First-principles data

## Bi2Th [P4/nmm], at 1 GPa
BLYP results
remark: doubtful
near-Fermi-level density of states (DOS, window half-width ≈ 0.2 eV): 0.425 states/eV per atom

## PbS2Zn [R-3m]
PBEsol results
softest optical mode frequency at q = 0 (negative if unstable): -141.8 cm⁻¹

## AlNbO6Pb2 [P4/mmm]
revTPSS results
computed direct gap E_g,dir: 0.862 eV

## SeTeZn2 [R3m]
r2SCAN results
computed direct gap E_g,dir: 1.083 eV
measured: ZnSe0.5Te0.5 (alloy, F-43m): band gap = 2.12 eV

## rock salt lithium chloride [Fm-3m], +2% biaxial strain in the (001) plane
HSE06@PBE results
computed direct gap E_g,dir: 7.611 eV
measured: unstrained LiCl (Fm-3m): band gap = 9.33 eV

## Ir2NbO8Ti [Cmmm], at 12 GPa
PET-OMAD-S (machine-learned potential) results
V/N: 10 Å³/atom

## Na2CaH2Cl2 [P4/mmm]
LDA results
computed E_g: 2.2 eV

## tin nitride [I-43d]
PBEsol results
remark: doubtful
hole effective mass (harmonic mean over directions): 0.878 m₀

## O6SnSr2Zr [P4/m], +1% biaxial strain in the (001) plane
PBEsol results
V/N: 14 Å³/atom

## CaMgCrO4 [Fmm2]
PBEsol results
remark: not the ground state
mass per unit volume: 3.932 g/cm³
mean nearest-neighbour distance: 1.928 Å
lattice constant a: 5.172 Å
cell parameter along the b axis: 5.174 Å
unit-cell parameter c: 11.39 Å
average distance from the Cr site to its 6 nearest neighbors: 1.864 Å

## Ag3In3Au2 [Pmm2], at 4 GPa
WC results
near-Fermi-level density of states (DOS, window half-width ≈ 0.2 eV): 0.248 states/eV per atom

## Al4P3Sb [P-43m]
HSE06@PBE results
computed E_g: 1.2 eV

## AlGaO3 [Cm], +2% uniaxial strain along [010], other dimensions held
MACE-MPA-0+D3(BJ) (machine-learned potential) results
E_strain: 4.271 meV per atom
uniaxial stress (+ tensile, − compressive): 6.654 GPa

## molybdenum phosphide [I41md]
PBEsol results
formation energy per atom: -0.7 eV atom⁻¹

## hcp zinc, +2% uniaxial strain along [0001], other dimensions held
PET-OMat-S (machine-learned potential) results
remark: doubtful: it relaxed to a cell whose proportions differ from the given one's by over 8%
E_strain: 1.047 meV per atom
uniaxial stress (+ tensile, − compressive): 1.055 GPa

## PAsO4 [Pnma]
r2SCAN+D3(BJ) results
remark: doubtful
hole effective mass (harmonic mean over directions): 3.440 m₀

## Ba2IrO6Ta [P4/mmm], +4.5% biaxial strain in the (001) plane
CHGNet 0.3.0 (machine-learned potential) results
E_strain: 43.05 meV per atom
average in-plane stress (tensile positive): 10.88 GPa

## AlInN3Sc [Cm], Cm order with 29% unlike pairs
LDA results
hole effective mass (harmonic mean over directions): 0.619 m₀
energy relative to the ordered Cc structure: -2.965 meV per atom

## AlGa3N2P2 [P3m1], +2.4% biaxial strain in the (0001) plane
PBEsol results
V/N: 16 Å³/atom

## tetragonal zirconium oxysulfide, +1% biaxial strain in the (001) plane
HSE06 results
computed E_g: 1.7 eV

## potassium niobate [Pm-3m], +3% biaxial strain in the (001) plane
PBE results
V/N: 14 Å³/atom
measured: unstrained KNbO3 (P4mm): volume = 12.98 Å³/atom (diffraction)

## AsBiCa2K2 [P4mm]
PBE results
electron band mass: 0.18 m₀

## N7Nb6Ta [P-6m2]
PBE results
lattice constant a: 2.959 Å
unit-cell parameter c: 20.19 Å
mass per unit volume: 9.075 g/cm³
mean nearest-neighbour distance: 2.234 Å

## Ge3Si2Sn3 [P3m1], +0.5% biaxial strain in the (11-20) plane
GFN1-xTB (tight binding) results
V/N: 27 Å³/atom